First-principles data

PW91 run on D019 Fe3Ge finished: DOS within ~0.2 eV of EF = 0.657 states/eV per atom, spin polarization near the Fermi level = -25.18 %, largest on-site spin moment = 2.111 μ_B; vs expt.: ordered moment 2 μB (hexagonal kagome, Mn3Sn type, for Fe)
DFT (PBEsol) run on rhombohedral Sn3GeTe4 (R3m) (remark: doubtful: the gap is so narrow that the bands may be crossed or inverted) finished: calculated band-gap energy = 0.07 eV
DFT (PBEsol) run on hexagonal molybdenum mononitride(10-10) surface (P6_3/mmc), 9.8 Å thick finished: surface energy γ = 2.26 J m-2
r2SCAN meta-GGA run on Mg3ZnO4 (R-3m), (11-20) surface, 6.0 Å film finished: calculated band-gap energy = 2.01 eV
DFT (PBEsol) run on rhombohedral sodium chromium disulfide (R-3m), chlorine atom occupying a sulfur lattice site, doped at 1 in 14, biaxially strained by -3% in the (0001) plane finished: substitution energy E_sub = 0.32 eV
DFT (PBEsol) run on orthorhombic Mg2ZnO3(001) surface (Immm), 18.1 Å thick (remark: doubtful: it includes the strain energy of another functional's geometry) finished: surface energy γ = 2.16 J m-2
PBE+D3(BJ) run on HfZrS2Se2 (Cm), sheet, 3 layers finished: cleaving energy = 0.44 J m-2
rev-vdW-DF2 run on monoclinic Nb2Mo3(100) surface (C2/m), 19.4 Å thick finished: DOS within ~0.2 eV of EF = 0.636 states/eV per atom
SCAN run on rock-salt NaF (Fm-3m), (001) surface, 9.3 Å film finished: calculated band-gap energy = 6.55 eV; vs expt.: bulk NaF (Fm-3m): band gap 11.5 eV (approximate value)
rev-vdW-DF2 run on triclinic Ir3Te4Se4 (P-1), neutral tellurium on the iridium site (site 1 of 3), 33 atoms per supercell, pure elements as reference (remark: doubtful: it includes the strain energy of another functional's geometry) finished: E_form = 2.31 eV
DFT (PBEsol) run on orthorhombic PtNiSi2(100) surface (Pmn2_1), 3.5 Å thick finished: ⟨dNN⟩ = 2.239 Å, distance between the top and bottom atomic planes of the slab = 1.787 Å, minimum distance between any two atoms = 2.193 Å
DFT (PBEsol) run on PtCu2 (P21/m), (010) surface, 6.7 Å film finished: surface energy γ = 2.05 J m-2
DFT (PBEsol) run on trigonal ScAl3N4(11-20) surface (P3m1), 8.0 Å thick finished: electron affinity χ = 2.49 eV
DFT (PBEsol) run on trigonal cadmium germanium nitride(11-20) surface (P3m1), 6.6 Å thick finished: surface energy γ = 0.71 J m-2
r²SCAN0 run on hexagonal WMoS4 (P-6m2), with -3% equibiaxial strain applied parallel to (0001) finished: calculated widest band gap in the vicinity of the Fermi level = 2.322 eV, calculated HOMO-LUMO energy gap ΔEHL = 2.322 eV; vs expt.: unstrained WMoS4 (alloy, P63/mmc): band gap 1.4 eV (photoluminescence at ambient conditions)
DFT (PBE) run on tetragonal VCoCuAl(110) surface (P4mm), 5.9 Å thick finished: DOS within ~0.2 eV of EF = 0.915 states/eV per atom, largest on-site spin moment = 0.000 μ_B
SevenNet-l3i5 (machine-learned potential) run on NbW3S4Se4, sheet finished: heat of formation = -0.75 eV per atom
DFT (PBE) run on rhombohedral LiSbSn2O6 (R3), neutral tin vacancy (site 1 of 2), 30-atom supercell (remark: doubtful) finished: net μ_spin per cell = 0.125 μ_B, largest on-site spin moment = 0.033 μ_B
DFT-LDA run on trigonal InGa5N6 (P3m1) finished: lattice parameter along the a axis = 3.208 Å, length of lattice vector c = 15.79 Å
PBE+D3(BJ) run on hexagonal SnMoS4 (P-6m2), bismuth atom occupying a tin lattice site, sublattice concentration 1/4 finished: lattice parameter along the a axis = 3.382 Å, length of lattice vector c = 11.91 Å, average nearest-neighbor distance at the 6-coordinate dopant site = 2.656 Å, ΔV_atom/V_atom = 1.301 %
PET-OMat-S (machine-learned potential) run on monoclinic Hf4ZrTiN6 (C2/m) finished: GH = 135.8 GPa, Young's modulus (Voigt–Reuss–Hill average) = 344.2 GPa, maximum phonon frequency at Γ (simulation cell) = 531.8 cm-1, ΔH_mix relative to Hf2ZrN3 (Immm) and Hf2TiN3 (Immm) = 4.396 meV per atom, VRH Poisson's ratio = 0.268, longitudinal wave speed cL in a polycrystal = 6.149 km/s
r²SCAN+D3(BJ)-ATM run on anti-NiAs-type niobium nitride, neutral niobium vacancy, 36-atom supercell finished: DOS within ~0.4 eV of EF = 0.235 states/eV per atom
DFT (PBE) run on chalcopyrite copper aluminum diselenide(110) surface (I-42d), 5.9 Å thick (remark: doubtful: it includes the strain energy of another functional's geometry) finished: surface energy γ = 0.37 J m-2
DFT (PBEsol) run on trigonal W2MoCrN4 (P-3m1), oxygen atom occupying a nitrogen lattice site (next to 3 Cr and 3 W), 6.25% O substitution (remark: doubtful) finished: lattice parameter along the a axis = 2.823 Å, length of lattice vector c = 11.08 Å, average nearest-neighbor distance at the 6-coordinate dopant site = 2.191 Å, ΔV_atom/V_atom = 0.484 %
DFT-LDA run on MgAl2 (P-3m1), (11-20) surface, 7.4 Å film finished: calculated band-gap energy = 0.00 eV
r2SCAN meta-GGA run on A15 trimolybdenum silicide (Pm-3n), tungsten atom occupying a molybdenum lattice site, 16.7% W substitution finished: DOS within ~0.4 eV of EF = 0.447 states/eV per atom
PW91 run on monoclinic TiTaSi4 (C2), tin atom occupying a silicon lattice site (site 1 of 4), sublattice concentration 1/20 (remark: doubtful: it includes the strain energy of another functional's geometry) finished: substitution energy E_sub = 1.58 eV
PBE+D3(BJ) run on monoclinic SnGeSSe3 (Cm), sheet, 1L finished: direction-averaged hole mass mh (harmonic mean) = 0.367 m0
DFT (PBE) run on monoclinic GaAl2N3 (Cm), germanium atom occupying a gallium lattice site (site 2 of 2), sublattice concentration 1/6 finished: substitution energy E_sub = 2.74 eV
PBE0@PBE run on rhombohedral Li2SbAsO6 (R3) finished: calculated band-gap energy = 5.92 eV
r2SCAN meta-GGA run on trigonal Ga5AlP6 (P3m1), neutral phosphorus vacancy (site 5 of 6), 36-atom supercell finished: net μ_spin per cell = 1 μ_B, largest on-site spin moment = 0.062 μ_B
PBE+D3(BJ) run on 2H-molybdenum disulfide (P6_3/mmc), arsenic atom occupying a sulfur lattice site, sublattice concentration 1/16 finished: calculated widest band gap in the vicinity of the Fermi level = 0.511 eV, calculated HOMO-LUMO energy gap ΔEHL = 0.000 eV